First-principles data

r2SCAN predicts that orthorhombic Ba3OSi [Pnma] has a formation energy per atom of -1.40 eV per atom.

r2SCAN gives orthorhombic GeHfMo(111) surface [Pnma] a surface formation energy of 2.31 J m-2.

PBEsol predicts that AlN: AlN with 1 Ge added, and 1 Al and 2 N removed, in charge state −1, structure c160e3 has a total energy change from the initial state of -0.70 eV.

r2SCAN predicts that orthorhombic B2Ir2Lu [Fddd] has a density of 13.54 g/cm³, an energy above the convex hull of competing phases of 15 meV per atom, a cohesive energy Ec of 6.98 eV per atom and a D(EF) of 0.36 per eV per atom.

r2SCAN predicts that triclinic O11Sb2Sr6 [P1] has a net magnetic moment μ of 0.00 μB per atom.

r2SCAN gives hexagonal Pd3Ra [P-62m] a density of 8.77 g/cm³, an energy above the convex hull of competing phases of 74 meV per atom, a cohesive energy Ec of 3.77 eV per atom and a D(EF) of 0.52 per eV per atom.

r2SCAN gives tetragonal CuGa2V [P4/mmm] a density of 7.90 g/cm³, an energy above the convex hull of competing phases of 16 meV per atom, a cohesive energy Ec of 3.77 eV per atom and a D(EF) of 0.28 per eV per atom.

r2SCAN gives UIn3 [I4/mmm] a site magnetic moment (max.) of 2.74 μ_B, a volume magnetization μ0M of 0.00 T, an absolute spin polarisation at the Fermi level of 0.0 % and an energy change from FM to the most stable non-FM ordering of -62.2 meV per magnetic atom. Experiment gives UIn3 (phase not stated) an ordered moment of 1 μB (for U, 4.2 K, approximate value, neutron diffraction).

RPBE gives orthorhombic dinickel silicide (compare: mixture) a volume V from the Hammer–Hansen–Nørskov functional (RPBE) of 11.31 Å^3/atom and an E_form (GGA-RPBE) of -0.515 eV per atom. In the lab, it shows a volume of 10.87 Å³/atom (diffraction) and a formation enthalpy of -33.6 kcal/mol, or -0.486 eV/atom (δ, orthorhombic).

r2SCAN predicts that orthorhombic As4CdP8PbSb2 [Pnma] has a density of 4.56 g/cm³, an energy above the convex hull of competing phases of 59 meV per atom and a cohesive energy Ec of 2.99 eV per atom.

rev-vdW-DF2 gives tetragonal lead titanate a formation energy per atom of -2.48 eV per atom. When it is measured, the formation enthalpy is -1198.7 kJ/mol (macedonite, 298.15 K).

r2SCAN predicts that hexagonal Hf3Sn3Ti2 [P63/mcm] has a formation energy per atom of -0.48 eV per atom.

r2SCAN predicts that orthorhombic Cu4La3Pb4 [Immm] has a net magnetic moment μ of 0.00 μB per atom.

r2SCAN gives ReAlSi [P4/mmm] a density of 9.93 g/cm³, an energy above the convex hull of competing phases of 75 meV per atom, a cohesive energy Ec of 5.66 eV per atom and a D(EF) of 0.09 per eV per atom.

PBE0 predicts that monoclinic AlInO8Sb2 [C2/c] has a net magnetic moment μ of 0.00 μB per atom.

r2SCAN (Freysoldt) predicts that a 4-fold vacancy next to a single Sr atom in polar HfO2 (Δμ(O) = −2 eV) has a thermodynamic trap depth for the first electron of 1.63 eV, a relaxation energy (1st e⁻) of 1.09 eV, a U value of the defect of 0.480 eV and a binding energy Eb of 1.82 eV.